Simulation summary

formula  symmetry  method  remark  cell volume per atom [Å³ per atom]  experimental value
calcium fluoride CaF2  P4_2/mnm, tetragonal  PBEsol+D3(BJ)  -  15.3  CaF2 (Fm-3m): volume = 13.59 Å³/atom (298 K, diffraction)
lanthanum telluride LaTe  I4/mmm, tetragonal  r2SCAN+D3(BJ)-ATM  -  33.8  LaTe (Fm-3m): volume = 32.91 Å³/atom (diffraction)
ZrTiO4  I-4m2  SevenNet-l3i5+D3(BJ) (machine-learned potential)  -  13.1  -
ReSTe  F-43m, cubic  DFT-PBEsol  -  21.0  volume = 21.19 Å³/atom (diffraction)
tungsten chromium molybdenum oxide W2CrMoO12  P4, tetragonal  DFT-PBEsol  -  13.0  -
Pb2Bi2Fe2ZrTiO12  C2, monoclinic  BLYP  not the ground state  15.4  -
CoAgCu2 intermetallic  P4/mmm, tetragonal  PET-OMat-S (machine-learned potential)  -  13.1  -
Pb4C3Sn  P-43m, cubic  MACE-MPA-0 (machine-learned potential)  -  23.6  -
CdZnSeTe  R3m  DFT (r2SCAN)  -  28.7  -
beta′-AgZn  -  PET-OMat-S (machine-learned potential)  -  16.1  volume = 15.72 Å³/atom (diffraction)
Cu3SbSe4  Fmm2, orthorhombic  DFT-PBE  -  24.3  Cu3SbSe4 (I-42m): volume = 22.59 Å³/atom (diffraction)
hafnium silicide Hf3Si2  P4/mbm, tetragonal  DFT (r2SCAN)  -  17.9  -
AlInCO  P3m1  DFT-PBEsol  -  14.1  -
Zr2Pt2Si3Ge  Pmm2  DFT (LDA)  -  16.2  -
cadmium mercury zinc sulfide CdHgZn2S4  Cm, monoclinic  Stillinger-Weber (force field)  -  22.2  -
MgCd2SeTe2  P3m1  DFT-PBE  -  33.1  -
1T-HfS2  P-3m1, trigonal  DFT (LDA)  -  20.6  -
Cu2Sb-type MnAlGe  -  MACE-MPA-0 (machine-learned potential)  -  14.7  volume = 15.15 Å³/atom (diffraction)
wurtzite SiGe  P63mc  DFT-PBEsol  -  21.4  -
LaNi2Pt3 intermetallic  Cmmm, orthorhombic  SevenNet-l3i5 (machine-learned potential)  -  17.3  -
ordered PdGe0.5Si0.5  Pmn2_1, orthorhombic  DFT-PBEsol  -  15.2  -
ordered In0.75Al0.25N  Pm, monoclinic  SevenNet-0 (machine-learned potential)  -  14.6  -
GaSc3B2N6  Cm, monoclinic  PET-OMAD-S+D3(BJ) (machine-learned potential)  -  10.2  -
h-MgO  P6_3/mmc, hexagonal  MACE-MPA-0 (machine-learned potential)  -  11.2  MgO (Fm-3m): volume = 9.34 Å³/atom (300 K, diffraction)
niobium tungsten titanium oxide NbWTi2O8  Pm, monoclinic  DFT (LDA)  -  10.7  -
molybdenum chromium nitride Mo3CrN4  P-3m1, trigonal  DFT (r2SCAN)  doubtful  9.5  -
Sm  R-3m, rhombohedral  MACE-MPA-0 (machine-learned potential)  -  33.9  volume = 33.12 Å³/atom (diffraction)
Ga4P2AsSb  R3m, rhombohedral  DFT-PBEsol  -  22.7  -
ordered Hf0.5Ti0.5O2  I-4m2, tetragonal  DFT (LDA)  -  12.3  -
AlGa5P3As3  Cm, monoclinic  DFT-PBEsol  -  21.4  -
Hf2ZrTi3NiAl2  Pm, monoclinic  DFT-PBEsol  -  17.6  -
ordered Ga0.2Al0.8N  C2/m, monoclinic  DFT-PBE  -  8.7  -